Calculated properties

CoPtPdAg (Pmmm) by DFT-PBEsol → magnetic moment 0.67 Bohr magnetons per atom
MoTaS3Se (P-6m2), cell parameters taken from MoReS3Se by PBE+D3(BJ) → magnetic moment 0.04 Bohr magnetons per atom
Li4MoFe3P4 (Amm2) by DFT (r2SCAN) (remark: doubtful) → magnetic moment 0.23 Bohr magnetons per atom
MnNiP (P-62m), (10-10) in-plane biaxial strain of +0.8% by DFT (LDA) → magnetic moment 0.78 Bohr magnetons per atom
HfNbCrN3 (P3m1), uniaxial [0001] strain of +2% by DFT (r2SCAN) → magnetic moment 0.42 Bohr magnetons per atom
Cr2SeTe (P4mm), +2.4% uniaxial strain along [100], other dimensions held by rev-vdW-DF2 → magnetic moment 0.16 Bohr magnetons per atom
FeCoPt (I4mm) by DFT (LDA) → magnetic moment 1.51 Bohr magnetons per atom
Sr2TiMnO6 (P4/mmm), uniaxial [100] strain of -1% by DFT (LDA) (remark: not the ground state) → magnetic moment 0.30 Bohr magnetons per atom
TiCrC (P3m1), cell parameters taken from TiWC by DFT (LDA) → magnetic moment 0.19 Bohr magnetons per atom
NiFe (P-6m2), uniaxial [1-100] strain of -0.8% by DFT (LDA) → magnetic moment 1.46 Bohr magnetons per atom; vs expt.: unstrained Fe0.5Ni0.5 (alloy, Fm-3m): saturation moment per atom = 1.65 μB (magnetisation)
W3CrCu2B (Fd-3m) by DFT-PBE → magnetic moment 0.07 Bohr magnetons per atom
WVS4 (P-6m2) by DFT (LDA) → magnetic moment 0.00 Bohr magnetons per atom
CdBeTiPb2 (P4/nmm) by DFT-PBEsol (remark: doubtful) → magnetic moment 0.03 Bohr magnetons per atom
FeCo3 (P-6m2) by DFT (r2SCAN) → magnetic moment 2.02 Bohr magnetons per atom
Fe3CoB4 (Imm2), +0.5% uniaxial strain along [100] by SCAN → magnetic moment 0.60 Bohr magnetons per atom
TiV2NbO8 (C2/m), +1.6% biaxial strain in the (010) plane by DFT-PBE → magnetic moment 0.25 Bohr magnetons per atom